compound & symmetry & system & method & result & measured \\
\hline
La$_4$Ir$_2$I$_3$ & P-3m1 & - & a learned potential, harmonic, on a structure that the potential relaxed and DFT didn't & frequency of the softest zone-centre optic mode with a machine-learning interatomic potential (negative when imaginary) 18 cm⁻¹; MLIP highest zone-center phonon frequency without the non-analytical correction 173 cm⁻¹; MLIP-predicted frequency of the softest cell-doubling mode (negative for an unstable mode) 8 cm⁻¹; MLIP minimum phonon frequency ω$_{min}$ (negative if imaginary, otherwise 0) 0 cm⁻¹; highest phonon frequency from a machine-learned interatomic potential 173 cm⁻¹; average vibrational frequency calculated with a machine-learned force field 89 cm⁻¹ & - \\
ZnTiN$_2$ (zinc titanium nitride) & P3m1 & - & a learned potential, harmonic, on a structure that the potential relaxed and DFT didn't & frequency of the softest zone-centre optic mode with a machine-learning interatomic potential (negative when imaginary) 79 cm⁻¹; MLIP highest zone-center phonon frequency without the non-analytical correction 719 cm⁻¹; MLIP-predicted frequency of the softest cell-doubling mode (negative for an unstable mode) 53 cm⁻¹; MLIP minimum phonon frequency ω$_{min}$ (negative if imaginary, otherwise 0) 0 cm⁻¹; highest phonon frequency from a machine-learned interatomic potential 765 cm⁻¹; average vibrational frequency calculated with a machine-learned force field 369 cm⁻¹ & - \\
Ag$_8$MnGa$_7$O$_{16}$ & C2/m & - & a learned potential, harmonic, on a structure that the potential relaxed and DFT didn't & frequency of the softest zone-centre optic mode with a machine-learning interatomic potential (negative when imaginary) 31 cm⁻¹; MLIP highest zone-center phonon frequency without the non-analytical correction 725 cm⁻¹; MLIP-predicted frequency of the softest cell-doubling mode (negative for an unstable mode) 17 cm⁻¹; MLIP minimum phonon frequency ω$_{min}$ (negative if imaginary, otherwise 0) 0 cm⁻¹; highest phonon frequency from a machine-learned interatomic potential 738 cm⁻¹; average vibrational frequency calculated with a machine-learned force field 334 cm⁻¹ & - \\
Mg8FeAl15O32 & R-3m & - & a learned potential, harmonic, on a structure that the potential relaxed and DFT didn't & frequency of the softest zone-centre optic mode with a machine-learning interatomic potential (negative when imaginary) 174 cm⁻¹; MLIP highest zone-center phonon frequency without the non-analytical correction 806 cm⁻¹; MLIP-predicted frequency of the softest cell-doubling mode (negative for an unstable mode) 120 cm⁻¹; MLIP minimum phonon frequency ω$_{min}$ (negative if imaginary, otherwise 0) 0 cm⁻¹; highest phonon frequency from a machine-learned interatomic potential 849 cm⁻¹; average vibrational frequency calculated with a machine-learned force field 476 cm⁻¹ & - \\
Sr$_{24}$MnHf$_3$O$_{32}$ & Pm-3m & - & a learned potential, harmonic, on a structure that the potential relaxed and DFT didn't & frequency of the softest zone-centre optic mode with a machine-learning interatomic potential (negative when imaginary) 76 cm⁻¹; MLIP highest zone-center phonon frequency without the non-analytical correction 588 cm⁻¹; MLIP-predicted frequency of the softest cell-doubling mode (negative for an unstable mode) 50 cm⁻¹; MLIP minimum phonon frequency ω$_{min}$ (negative if imaginary, otherwise 0) 0 cm⁻¹; highest phonon frequency from a machine-learned interatomic potential 588 cm⁻¹; average vibrational frequency calculated with a machine-learned force field 265 cm⁻¹ & - \\
Sr$_7$Mg$_{16}$MnP$_{16}$ & Cm & element: Mn & a learned potential, harmonic, on a structure that the potential relaxed and DFT didn't & frequency of the softest zone-centre optic mode with a machine-learning interatomic potential (negative when imaginary) 58 cm⁻¹; MLIP highest zone-center phonon frequency without the non-analytical correction 374 cm⁻¹; MLIP-predicted frequency of the softest cell-doubling mode (negative for an unstable mode) 42 cm⁻¹; MLIP minimum phonon frequency ω$_{min}$ (negative if imaginary, otherwise 0) 0 cm⁻¹; highest phonon frequency from a machine-learned interatomic potential 390 cm⁻¹; average vibrational frequency calculated with a machine-learned force field 222 cm⁻¹ & - \\
ScNbGe & P4/nmm & - & a learned potential, harmonic, on a structure that the potential relaxed and DFT didn't & frequency of the softest zone-centre optic mode with a machine-learning interatomic potential (negative when imaginary) 125 cm⁻¹; MLIP highest zone-center phonon frequency without the non-analytical correction 280 cm⁻¹; MLIP-predicted frequency of the softest cell-doubling mode (negative for an unstable mode) 57 cm⁻¹; highest phonon frequency from a machine-learned interatomic potential 280 cm⁻¹ & - \\
Mg$_{24}$Zn$_4$Ni$_3$SnO$_{32}$ & I4/mmm & - & a learned potential, harmonic, on a structure that the potential relaxed and DFT didn't & frequency of the softest zone-centre optic mode with a machine-learning interatomic potential (negative when imaginary) 128 cm⁻¹; MLIP highest zone-center phonon frequency without the non-analytical correction 633 cm⁻¹; MLIP-predicted frequency of the softest cell-doubling mode (negative for an unstable mode) 96 cm⁻¹; MLIP minimum phonon frequency ω$_{min}$ (negative if imaginary, otherwise 0) 0 cm⁻¹; highest phonon frequency from a machine-learned interatomic potential 668 cm⁻¹; average vibrational frequency calculated with a machine-learned force field 368 cm⁻¹ & - \\
NdFeO3 & Pnma & - & a learned potential, harmonic, on a structure that the potential relaxed and DFT didn't & frequency of the softest zone-centre optic mode with a machine-learning interatomic potential (negative when imaginary) 88 cm⁻¹; MLIP highest zone-center phonon frequency without the non-analytical correction 698 cm⁻¹; MLIP-predicted frequency of the softest cell-doubling mode (negative for an unstable mode) 64 cm⁻¹; MLIP minimum phonon frequency ω$_{min}$ (negative if imaginary, otherwise 0) 0 cm⁻¹; highest phonon frequency from a machine-learned interatomic potential 698 cm⁻¹; average vibrational frequency calculated with a machine-learned force field 320 cm⁻¹ & highest zone-centre phonon 647.5 cm⁻¹ (single crystal, 300 K, polarized Raman) \\
Mg$_2$HgSe$_3$ & Cc & - & a learned potential, harmonic, on a structure that the potential relaxed and DFT didn't & frequency of the softest zone-centre optic mode with a machine-learning interatomic potential (negative when imaginary) 31 cm⁻¹; MLIP highest zone-center phonon frequency without the non-analytical correction 308 cm⁻¹; MLIP-predicted frequency of the softest cell-doubling mode (negative for an unstable mode) 25 cm⁻¹; MLIP minimum phonon frequency ω$_{min}$ (negative if imaginary, otherwise 0) 0 cm⁻¹; highest phonon frequency from a machine-learned interatomic potential 332 cm⁻¹; average vibrational frequency calculated with a machine-learned force field 167 cm⁻¹ & - \\
double perovskite La$_2$MgGeO$_6$ & - & - & a learned potential, harmonic, on a structure that the potential relaxed and DFT didn't & frequency of the softest zone-centre optic mode with a machine-learning interatomic potential (negative when imaginary) 47 cm⁻¹; MLIP highest zone-center phonon frequency without the non-analytical correction 752 cm⁻¹; MLIP-predicted frequency of the softest cell-doubling mode (negative for an unstable mode) 69 cm⁻¹; MLIP minimum phonon frequency ω$_{min}$ (negative if imaginary, otherwise 0) 0 cm⁻¹; highest phonon frequency from a machine-learned interatomic potential 754 cm⁻¹; average vibrational frequency calculated with a machine-learned force field 354 cm⁻¹ & - \\
Ca$_{16}$TiGe$_{15}$N$_{32}$ & I-4 & - & a learned potential, harmonic, on a structure that the potential relaxed and DFT didn't & frequency of the softest zone-centre optic mode with a machine-learning interatomic potential (negative when imaginary) -32 cm⁻¹; MLIP highest zone-center phonon frequency without the non-analytical correction 829 cm⁻¹; MLIP-predicted frequency of the softest cell-doubling mode (negative for an unstable mode) 26 cm⁻¹; MLIP minimum phonon frequency ω$_{min}$ (negative if imaginary, otherwise 0) -32 cm⁻¹; highest phonon frequency from a machine-learned interatomic potential 871 cm⁻¹ & - \\
Y$_2$O$_2$(O$_2$) & C2/m & - & a learned potential, harmonic, on a structure that the potential relaxed and DFT didn't & frequency of the softest zone-centre optic mode with a machine-learning interatomic potential (negative when imaginary) 141 cm⁻¹; MLIP highest zone-center phonon frequency without the non-analytical correction 907 cm⁻¹; MLIP-predicted frequency of the softest cell-doubling mode (negative for an unstable mode) 84 cm⁻¹; MLIP minimum phonon frequency ω$_{min}$ (negative if imaginary, otherwise 0) 0 cm⁻¹; highest phonon frequency from a machine-learned interatomic potential 907 cm⁻¹; average vibrational frequency calculated with a machine-learned force field 354 cm⁻¹ & - \\
ordered Ba$_{0.25}$Sr$_{5.75}$ZrO$_8$ & Cmmm & - & a learned potential, harmonic, on a structure that the potential relaxed and DFT didn't & frequency of the softest zone-centre optic mode with a machine-learning interatomic potential (negative when imaginary) 54 cm⁻¹; MLIP highest zone-center phonon frequency without the non-analytical correction 582 cm⁻¹; MLIP-predicted frequency of the softest cell-doubling mode (negative for an unstable mode) 49 cm⁻¹; MLIP minimum phonon frequency ω$_{min}$ (negative if imaginary, otherwise 0) 0 cm⁻¹; highest phonon frequency from a machine-learned interatomic potential 583 cm⁻¹; average vibrational frequency calculated with a machine-learned force field 262 cm⁻¹ & - \\
Mg$_{31}$TlGe$_{16}$ & I-43m & element: Tl & a learned potential, harmonic, on a structure that the potential relaxed and DFT didn't & frequency of the softest zone-centre optic mode with a machine-learning interatomic potential (negative when imaginary) 62 cm⁻¹; MLIP highest zone-center phonon frequency without the non-analytical correction 329 cm⁻¹; MLIP-predicted frequency of the softest cell-doubling mode (negative for an unstable mode) 52 cm⁻¹; MLIP minimum phonon frequency ω$_{min}$ (negative if imaginary, otherwise 0) 0 cm⁻¹; highest phonon frequency from a machine-learned interatomic potential 329 cm⁻¹; average vibrational frequency calculated with a machine-learned force field 188 cm⁻¹ & - \\
CaNi(SO$_4$)$_2$ & C2/m & - & a learned potential, harmonic, on a structure that the potential relaxed and DFT didn't & frequency of the softest zone-centre optic mode with a machine-learning interatomic potential (negative when imaginary) -12 cm⁻¹; MLIP highest zone-center phonon frequency without the non-analytical correction 1283 cm⁻¹; MLIP-predicted frequency of the softest cell-doubling mode (negative for an unstable mode) -63 cm⁻¹; MLIP minimum phonon frequency ω$_{min}$ (negative if imaginary, otherwise 0) -63 cm⁻¹; highest phonon frequency from a machine-learned interatomic potential 1297 cm⁻¹ & - \\
Zr$_{15}$ReO$_{32}$ & P1 & - & a learned potential, harmonic, on a structure that the potential relaxed and DFT didn't & frequency of the softest zone-centre optic mode with a machine-learning interatomic potential (negative when imaginary) 100 cm⁻¹; MLIP highest zone-center phonon frequency without the non-analytical correction 794 cm⁻¹; MLIP-predicted frequency of the softest cell-doubling mode (negative for an unstable mode) 78 cm⁻¹; MLIP minimum phonon frequency ω$_{min}$ (negative if imaginary, otherwise 0) 0 cm⁻¹; highest phonon frequency from a machine-learned interatomic potential 815 cm⁻¹; average vibrational frequency calculated with a machine-learned force field 385 cm⁻¹ & - \\
BaTiN2 & No. 129 & - & a learned potential, harmonic, on a structure that the potential relaxed and DFT didn't & frequency of the softest zone-centre optic mode with a machine-learning interatomic potential (negative when imaginary) 84 cm⁻¹; MLIP highest zone-center phonon frequency without the non-analytical correction 797 cm⁻¹; MLIP-predicted frequency of the softest cell-doubling mode (negative for an unstable mode) 47 cm⁻¹; MLIP minimum phonon frequency ω$_{min}$ (negative if imaginary, otherwise 0) 0 cm⁻¹; highest phonon frequency from a machine-learned interatomic potential 819 cm⁻¹; average vibrational frequency calculated with a machine-learned force field 333 cm⁻¹ & - \\
FeAl$_{15}$Sn$_8$O$_{32}$ & P1 & - & a learned potential, harmonic, on a structure that the potential relaxed and DFT didn't & frequency of the softest zone-centre optic mode with a machine-learning interatomic potential (negative when imaginary) 45 cm⁻¹; MLIP highest zone-center phonon frequency without the non-analytical correction 979 cm⁻¹; MLIP-predicted frequency of the softest cell-doubling mode (negative for an unstable mode) 35 cm⁻¹; MLIP minimum phonon frequency ω$_{min}$ (negative if imaginary, otherwise 0) 0 cm⁻¹; highest phonon frequency from a machine-learned interatomic potential 989 cm⁻¹; average vibrational frequency calculated with a machine-learned force field 421 cm⁻¹ & - \\